RhSe (P63/mmc): calculated and measured properties

Volume
- calculated, r²SCAN: 16.94 Å³/atom
- experiment: 15.95 Å³/atom (diffraction)